| Compound | Symmetry | Method | Result | experiment |
|---|---|---|---|---|
| LiBaB9O15 | R3c | r²SCAN | V/N 11.5 Å³/atom | volume 11.54 Å³/atom (diffraction) |
| B$_{2}$O$_{6}$PmRb$_{3}$ | P$\bar{3}$m1, no. 164 | r²SCAN | electron band mass 0.55 mₑ | - |
| CdMgP$_{4}$Sn$_{2}$ | I$\bar{4}$, no. 82 | r2SCAN+rVV10 | electron band mass 0.14 mₑ | - |
| HfN$_{5}$Zr$_{5}$ | C2/m, no. 12 | r²SCAN | principal component of the electric field gradient at the hafnium site 11.0 ×10²¹ V/m²; asymmetry parameter of the electric field gradient at Hf 0.70; magnitude of e²qQ/h at the Hf site 895 MHz; highest pure quadrupole resonance frequency of hafnium 182 MHz | - |
| BaScF5 | Immm | r²SCAN | effective hole mass along the crystallographic c axis 7.2 mₑ; hole mass along the a-axis 7.4 mₑ | - |
| β-Cl$_{2}$Mg | - | r2SCAN+rVV10 shifted to the HSE06 gap | ordinary refractive index at 589 nm 1.74; refractive index along the c axis at 589 nm 1.71 | Cl2Mg (R-3m): refractive index 1.59 (at 589.3 nm, along c); Cl2Mg (hexagonal, R-3m): refractive index 1.675 (at 589 nm, in the basal plane, 298 K) |
| CaAg2Zn9 | R-3m | r²SCAN | interband contribution to ε$_{2}$ at 3 eV 16; interband contribution to ε$_{2}$ at 5 eV 3.7 | - |
| Re$_{2}$Sm | P6$_{3}$/mmc, no. 194 | r²SCAN | worst-axis resistivity scaling figure of merit ρ$_{0}$ × λ 15.7 ×10⁻¹⁶ Ω m² | - |